DFT results

| crystal | symmetry | system | theory | remark | highest phonon wavenumber at q = 0 (without LO–TO splitting) [1/cm] | experiment |
|---|---|---|---|---|---|---|
| KBrCl2 | R-3m | - | DFT-HSE06 | without LO-TO splitting | 284 | - |
| zinc-blende indium monoantimonide | F-43m | +1% biaxial strain in the (001) plane | DFT-r2SCAN | without LO-TO splitting | 172 | unstrained InSb (zinc blende, F-43m): highest zone-centre phonon = 180 cm⁻¹ (Raman spectroscopy) |
| Ag3VS2Se2 | Cmm2 | - | r2SCAN+D3(BJ) | without LO-TO splitting | 398 | - |
| SrPdAlSi2 | I-4m2 | - | SevenNet-0 (machine-learned potential) | without LO-TO splitting | 318 | - |
| zinc indium selenide (ZnIn2Se4) | P-42m | -1% biaxial strain in the (001) plane | DFT-HSE06 | without LO-TO splitting | 219 | - |
| WRu3Al2 | P4/mmm | +2% biaxial strain in the (100) plane, other dimensions held | DFT-HSE06 | without LO-TO splitting | 367 | - |
| K2BaTa2O7 | I4/mmm | - | MACE-MPA-0 (machine-learned potential) | without LO-TO splitting | 800 | - |
| TiRh3 | Pm-3m | -1.5% uniaxial strain along [001] | DFT-r2SCAN | without LO-TO splitting | 225 | - |